Compound & Symmetry & System & Method & Remark & Result & measured \\
\hline
WPO5 & P4/nmm & - & PET-OMat-S (machine-learned potential) & - & Voigt–Reuss–Hill shear modulus 82.09 GPa; VRH Young's modulus 211.7 GPa; frequency of the highest optical mode at Γ in the computed cell 1036 1/cm; Hill-averaged Poisson ratio 0.289; polycrystalline P-wave velocity 6.923 km/s; transverse elastic wave velocity in the polycrystal 3.768 km/s & - \\
ordered Sn0.125Si0.375Ge0.5 & Amm2 & - & GFN1-xTB (tight binding) & - & V/N 18.4 Å3/atom & - \\
ordered Hf0.25Zr0.25Ti0.5O2 & Pmm2 & - & PBEsol & - & lattice constant a 3.874 Å; lattice parameter b 3.889 Å; lattice parameter c 10.10 Å & - \\
ZrPtSi2 & Pmn21 & (100) surface, 6.1 Å film & LDA & doubtful: it includes the strain energy of another functional's geometry & γ_surf 1.52 J/m² & - \\
ordered Sc0.5Al0.5N & P3m1 & neutral point defect N_i, 36-atom host supercell & B3LYP & - & theoretical gap between the highest occupied and lowest unoccupied levels 2.137 eV; total spin magnetic moment of the cell 1 μB; maximum local spin moment 0.207 μB & - \\
TlSe-type TlInS2 & I4/mcm & - & r2SCAN+rVV10 & - & theoretical minimum vertical band gap 1.141 eV & TlInS2 (monoclinic layered, C2/c): smallest direct gap = 2.28 eV (300 K, optical measurements) \\
C49 titanium disilicide(001) & - & 12.5-Å-thick slab & PBE & - & average nearest-neighbor distance 2.486 Å; distance between the top and bottom atomic planes of the slab 10.98 Å; minimum nearest-neighbour distance 2.375 Å & - \\
ditantalum pentoxide (Ta2O5) & Cmmm & point defect Zr_Ta, 1 of 8 replaced & vdW-DF2 & doubtful: it includes the strain energy of another functional's geometry & substitutional energy 0.54 eV & - \\
wulfenite (lead molybdenum oxide) & - & (001) surface plane, 6.0-Å-thick slab & PBE & - & ionization potential (IP) 6.88 eV & - \\
BiSb3Te6 & Cm & - & PBE+D3(BJ) & doubtful: the average over energy may be far from the value at the Fermi level itself, and can even change the other way & DOS near EF (about ±0.4 eV) 0.177 states/eV per atom & - \\
ZrSnSi2O8 & Cm & - & PBE & doubtful & mh* (harmonic average over directions) 2.916 m_0 & - \\
MgInAl2Si2(100) & Pmn21 & 7.9-Å-thick slab & LDA & - & work function φ 4.33 eV & - \\
ordered Sn0.8Ge0.2Se0.2Te0.8(11-20) & R3m & 8.8-Å-thick slab & HSE06 & - & theoretical minimum vertical band gap 1.141 eV & - \\
MoSTe & - & Br substituting for Te in a sheet, 1 in 12 & PBEsol & doubtful & total spin magnetic moment of the cell 0.448 μB; maximum local spin moment 0.073 μB & - \\
ordered Sn0.5Ge0.5Bi2Se4 & Cm & - & MACE-MPA-0+D3(BJ) (machine-learned potential) & - & K0 43 GPa & - \\
ordered NiGe0.5Si0.5(100) & P21 & 4.6-Å-thick slab & PBE & - & work function φ 4.43 eV & - \\
TaMo & Pm-3m & (110) surface, 9.0 Å film & PET-OMAD-S (machine-learned potential) & - & γ_surf 2.89 J/m² & - \\
baddeleyite-type titanium(IV) oxide & - & - & PBEsol & - & theoretical largest energy gap near the Fermi level 2.207 eV; theoretical gap between the highest occupied and lowest unoccupied levels 2.207 eV & TiO2 (phase not stated): band gap = 3.22 eV \\
ordered W0.5Mo0.5Ge0.5Si1.5 & Cm & point defect Ga_Ge, Ga doping level: 16.7% & r2SCAN & - & lattice constant a 8.551 Å; lattice parameter b 3.234 Å; lattice parameter c 6.469 Å; average distance from the dopant site to its 10 nearest neighbors 2.658 Å; relative change in volume per atom -0.024 % & - \\
α-cristobalite silicon(IV) oxide & P41212 & point defect Ge_Si, 1 of 8 replaced & LDA & doubtful: it includes the strain energy of another functional's geometry & substitutional energy 3.43 eV & - \\
zinc-blende InSb & F-43m & (110) surface, 6.9 Å film & LAK & doubtful: it includes the strain energy of another functional's geometry & γ_surf 0.45 J/m² & - \\
lanthanum aluminium oxide (LaAlO3) & Imma & - & PBEsol & - & V/N 10.8 Å3/atom & LaAlO3 (Pm-3m): volume = 11.08 Å³/atom (diffraction) \\
Co3Fe(111) & Pm-3m & 8.0-Å-thick slab & PBEsol & - & DOS near EF (about ±0.2 eV) 0.978 states/eV per atom; spin polarisation of the electronic states near the Fermi level -70.65 %; maximum local spin moment 2.732 μB & - \\
ordered InAs0.5Sb0.5(11-20) & R-3m & 6.2-Å-thick slab & PBE & - & DOS near EF (about ±0.2 eV) 0.699 states/eV per atom & - \\